A neutral Ni self-interstitial (Ni_i) in Cu2NiO5Si (C2/m, monoclinic) (36-site supercell) was studied in HSE06 (remark: doubtful: the run may have ended in a false, metastable or unconverged electronic or spin state), where its calculated widest gap in the density of states around EF equals 2.015 eV, its calculated highest occupied to lowest unoccupied eigenvalue gap equals 2.015 eV and its total magnetic moment per cell equals 14 μ_B. In experiments on GeBi4Te7 (P-3m1), the band gap is 0.22 eV (0 K). GeBi4Te7 (P-3m1) was studied in DD-RSH-CAM, where its calculated widest gap in the density of states around EF equals 0.732 eV and its calculated highest occupied to lowest unoccupied eigenvalue gap equals 0.732 eV. Within DD-RSH-CAM, a neutral Mo vacancy defect (Vac_Mo) in GeLa2MoO8 (I-4, tetragonal) (48-site supercell) is found to have a calculated widest gap in the density of states around EF of 2.249 eV, a calculated highest occupied to lowest unoccupied eigenvalue gap of 1.693 eV, a total magnetic moment per cell of 6 μ_B and a maximum local spin moment of 0.974 μ_B. LiNaO2Zn (P3m1, trigonal) was studied in PBEsol, where its calculated widest gap in the density of states around EF equals 1.660 eV and its calculated highest occupied to lowest unoccupied eigenvalue gap equals 1.660 eV. Bi substituting for Te (site 4 of 4) in HfSnTe4 (Cmc21) (1 in 24) was studied in HSE06+D3(BJ), where its calculated widest gap in the density of states around EF equals 0.262 eV and its calculated highest occupied to lowest unoccupied eigenvalue gap equals 0.000 eV. Within HSE06, Cd substituting for V in HfV2O7 (Pa-3) (1 in 8) (remark: doubtful) is found to have a calculated widest gap in the density of states around EF of 2.789 eV. Within evGW@r2SCAN, a neutral As-on-Sb antisite defect (As_Sb) (next to 4 Ga) in ordered Ga0.75Al0.25As0.5Sb0.5 (Pm, monoclinic) (32-site supercell) is found to have a calculated widest gap in the density of states around EF of 0.575 eV and a calculated highest occupied to lowest unoccupied eigenvalue gap of 0.575 eV. A substitutional As impurity at the Se site (As_Se) (next to 1 Cd and 3 Hg) in ordered Cd0.5Hg0.5Se0.75Te0.25 (P3m1, trigonal) (1 of 12 replaced) was studied in HSE06, where its calculated widest gap in the density of states around EF equals 0.233 eV and its calculated highest occupied to lowest unoccupied eigenvalue gap equals 0.000 eV. O substituting for S (site 1 of 4) in HfZr2TiS8 (P-3m1) (1 in 24) was studied in HSE06+D3(BJ), where its calculated widest gap in the density of states around EF equals 1.248 eV and its calculated highest occupied to lowest unoccupied eigenvalue gap equals 1.248 eV. Within r²SCAN, a substitutional Sb impurity at the Te site (Sb_Te) (site 1 of 2) in Sn2SrTe3 (C2/m, monoclinic) (1 of 15 replaced) (remark: doubtful: the cells may differ in a second way, such as a distortion that only some of them made, so their differences needn't come from the stated change) is found to have a calculated widest gap in the density of states around EF of 0.895 eV and a calculated highest occupied to lowest unoccupied eigenvalue gap of 0.000 eV. Within HSE06, ordered In0.25Ga0.75P0.75As0.25 (Cm, monoclinic) is found to have a calculated widest gap in the density of states around EF of 1.889 eV and a calculated highest occupied to lowest unoccupied eigenvalue gap of 1.889 eV. Within HSE06, a neutral Al-on-Ga antisite (site 1 of 3) in Ga3Al4P2As5 (R3m) (56-atom cell) is found to have a calculated widest gap in the density of states around EF of 1.727 eV and a calculated highest occupied to lowest unoccupied eigenvalue gap of 1.727 eV. Measurements on undoped GeO2 (rutile, P42/mnm) find a band gap of 4.68 eV (10 K, optical absorption). Within LDA, a substitutional Au impurity at the Ge site (Au_Ge) in argutite (GeO2) (1 of 16 replaced) (remark: doubtful) is found to have a calculated widest gap in the density of states around EF of 0.913 eV. As6BGa5 (Cm, monoclinic) was studied in SCAN+rVV10, where its calculated widest gap in the density of states around EF equals 0.422 eV and its calculated highest occupied to lowest unoccupied eigenvalue gap equals 0.422 eV. As substituting for N (next to 2 Ga and 4 Sc) in Sc2InGaN4 (Pmmm) (1 in 16) was studied in DSH, where its calculated widest gap in the density of states around EF equals 0.385 eV and its calculated highest occupied to lowest unoccupied eigenvalue gap equals 0.385 eV. A substitutional As impurity at the S site (As_S) (next to 3 Ba and 3 Ca) in Ba2CaS3 (P-3m1, trigonal) (1 of 12 replaced) was studied in HSE06 (remark: doubtful), where its calculated widest gap in the density of states around EF equals 1.080 eV.